Calculated properties

| Formula | Space group | Case | Method | Calculated E_gap [eV] | observed |
|---|---|---|---|---|---|
| NaSnF2Cl | P2_1/m | - | TM | 3.56 | - |
| Mg2ZrTaN4 | Imma | ordered, space group Imma, 62% unlike pairs | HSEsol+SOC | 0.00 | - |
| NbNiSi3 | Cmmm | uniaxial strain ∥ [001]: -1.6% | GGA-PBEsol | 0.00 | - |
| CoAu3Al4 | P-3m1 | cell parameters taken from CoAu3Sn4 | HSE06 hybrid DFT | 0.00 | - |
| Sr2AlNbO6 (strontium aluminum niobate) | P4/mmm | uniaxial strain ∥ [001]: +1% | DFT-LDA | 0.58 | - |
| SrIn2O4 (strontium indate) | I4/mmm | - | rev-vdW-DF2 | 0.78 | SrIn2O4 (orthorhombic, Pnma): band gap = 3.67 eV (powder, diffuse reflectance) |
| LiGaC4N4 | P-43m | - | DD-RSH-CAM | 10.95 | - |
| Mg5CrNi2O8 | P4/mmm | - | OFR2 | 0.00 | - |